Task: estimate the PET-OMat-S (machine-learned potential) result for tetragonal Ta2W2Cu (I4/mmm, tetragonal) (remark: without LO-TO splitting).
Answer: top zone-centre optical mode 190 cm^-1

Q: What does rev-vdW-DF2 give for tetragonal AuAs (P4/nmm, tetragonal) (remark: without LO-TO splitting)?
A: The top zone-centre optical mode is 162 cm^-1.

Task: estimate the r2SCAN result for triclinic AlSb3Nb4O16 (P1, triclinic) (remark: without LO-TO splitting).
Answer: top zone-centre optical mode 938 cm^-1

Q: What does r²SCAN+D3(BJ) give for monoclinic GaSeCl (P21/m, monoclinic) (on the lattice of GaSCl) (remark: without LO-TO splitting)?
A: The top zone-centre optical mode is 433 cm^-1.

Q: What does PET-OMat-S (machine-learned potential) give for rhombohedral Ba2AgP (R3m, rhombohedral) (remark: without LO-TO splitting)?
A: The top zone-centre optical mode is 194 cm^-1.

Task: estimate the r2SCAN result for Mg2CdZn2S5 (I-4m2) (+3% biaxial strain in the (001) plane, other dimensions held) (remark: without LO-TO splitting).
Answer: top zone-centre optical mode 384 cm^-1

Task: estimate the MACE-MPA-0 (machine-learned potential) result for Hf3NbC2N2 (Pmm2) (remark: without LO-TO splitting).
Answer: top zone-centre optical mode 580 cm^-1

Task: estimate the r2SCAN result for orthorhombic zinc orthostannate (Pbam, orthorhombic) (remark: without LO-TO splitting).
Answer: top zone-centre optical mode 687 cm^-1
When Zn2SnO4 (inverse spinel, Fd-3m) is measured, the highest zone-centre phonon is 667 cm⁻¹ (ceramic, 300 K, Raman spectroscopy).

Q: What does SevenNet-l3i5 (machine-learned potential) give for YCuSnS3 (P21/m) (remark: without LO-TO splitting)?
A: The top zone-centre optical mode is 285 cm^-1.

Q: What does PET-OMat-S+D3(BJ) (machine-learned potential) give for hexagonal Li2Ba2SbAs (P-6m2, hexagonal) (remark: without LO-TO splitting)?
A: The top zone-centre optical mode is 374 cm^-1.

Q: What does LDA give for trigonal SnSeTe (P-3m1, trigonal) (+3% biaxial strain in the (0001) plane) (remark: doubtful: it relaxed to a cell whose proportions differ from the given one's by over 8%; without LO-TO splitting)?
A: The top zone-centre optical mode is 174 cm^-1.

Task: estimate the PBEsol result for tetragonal Ti2MoNbC4 (P4mm, tetragonal) (remark: without LO-TO splitting).
Answer: top zone-centre optical mode 660 cm^-1

Q: What does r²SCAN+D3(BJ) give for rhombohedral Zn3ScAlS6 (R3m, rhombohedral) (remark: without LO-TO splitting)?
A: The top zone-centre optical mode is 446 cm^-1.

Q: What does SevenNet-l3i5 (machine-learned potential) give for Mg3Sc2Au2Zn (P-4m2) (remark: without LO-TO splitting)?
A: The top zone-centre optical mode is 254 cm^-1.

Task: estimate the PBEsol result for tetragonal platinum(II) sulfide (remark: without LO-TO splitting).
Answer: top zone-centre optical mode 477 cm^-1

Task: estimate the r2SCAN result for ZnO (P63mc) (-1% biaxial strain in the (11-20) plane) (remark: without LO-TO splitting).
Answer: top zone-centre optical mode 568 cm^-1

Task: estimate the MACE-MPA-0 (machine-learned potential) result for GaBiO4 (Cmmm) (+6.75% shear strain between [100] and [001]) (remark: without LO-TO splitting).
Answer: top zone-centre optical mode 607 cm^-1

Q: What does r2SCAN give for cubic LiYCu4 (F-43m, cubic) (remark: without LO-TO splitting)?
A: The top zone-centre optical mode is 323 cm^-1.

Q: What does SevenNet-0 (machine-learned potential) give for rhombohedral SrAg2Ga (R-3m, rhombohedral) (+1.6% uniaxial strain along [1-100], other dimensions held) (remark: without LO-TO splitting)?
A: The top zone-centre optical mode is 126 cm^-1.

Task: estimate the HSE06 result for orthorhombic Ag2CdSiS4 (Pmn21, orthorhombic) (+1.6% biaxial strain in the (010) plane) (remark: without LO-TO splitting).
Answer: top zone-centre optical mode 522 cm^-1

Q: What does r2SCAN give for trigonal In5AlP5As (P3m1, trigonal) (remark: without LO-TO splitting)?
A: The top zone-centre optical mode is 438 cm^-1.

Task: estimate the GFN1-xTB (tight binding) result for rhombohedral Ga3AlAs3Sb (R3m, rhombohedral) (remark: without LO-TO splitting).
Answer: top zone-centre optical mode 311 cm^-1

Task: estimate the PET-MAD-S 1.6 (machine-learned potential) result for monoclinic ordered Ba0.375Sr0.625Ge2 (Pm, monoclinic) (remark: without LO-TO splitting).
Answer: top zone-centre optical mode 289 cm^-1

Task: estimate the r2SCAN result for monoclinic CdInGaSe2Te2 (C2, monoclinic) (at 1 GPa) (remark: without LO-TO splitting).
Answer: top zone-centre optical mode 241 cm^-1